First-principles data

crystal, space group, case, theory, remark, result, experimental value
CrRuFe2, P4/mmm, +2.4% uniaxial strain along [110], BEEF-vdW, doubtful, magnetic moment 0.65 μB/atom, -
C12H8AuN5O3, C2, -, r2SCAN+D3(BJ), -, cell volume per atom 11.2 Å³/atom, -
PtSeS, P2/m, P2/m order with 58% unlike pairs, HSE06+D3, -, calculated lowest direct bandgap 1.482 eV; energy relative to the P2/m ordering with 67% unlike pairs 1.974 meV atom⁻¹, -
CrB-type VB, -, uniaxial strain ε = -0.75% along [100], DFT-PBEsol, -, cell volume per atom 8.9 Å³/atom, "unstrained VB (Cmcm): volume = 9.16 Å³/atom (295 K, diffraction)"
epsilon-Ag₃Sn, -, +1% isotropic strain within the (100) plane, DFT-HSE06, -, calculated band gap 0.00 eV, "unstrained Ag3Sn (Pmmn): band gap = 0 eV (a metal, no gap)"
ZrSnMoO₆, "Cm, #8", -, DFT-r2SCAN, -, magnetic moment 0.22 μB/atom, -
BaPb₃, "R3̄m, #166", -, DFT-PBEsol, -, density of electronic states g(E) within roughly 0.4 eV on either side of the Fermi level 0.489 states/eV per atom, -
Cu₂HgPbSe₂Te₂, "C2, #5", constrained to the Cu₂HgGeSe₂Te₂ lattice, DFT-r2SCAN, -, density of electronic states g(E) within roughly 0.2 eV on either side of the Fermi level 0.147 states/eV per atom, -
Sr₂LuBiO₆, "C2/m, #12", -, HLE16, doubtful, directionally averaged hole effective mass (harmonic mean) 2.768 m0, -
WCu5, P-62m, -, DFT-r2SCAN, -, formation enthalpy 0.29 eV per atom, -
ordered Mg₀.₂Hg₀.₂Zn₀.₆Te, "Imm2, #44", -, PET-MAD-S 1.6 (machine-learned potential), -, formation enthalpy -0.61 eV per atom, -
ZnNiO₂, "Pmmm, #47", -, LDA+U, -, magnetic moment 0.00 μB/atom, -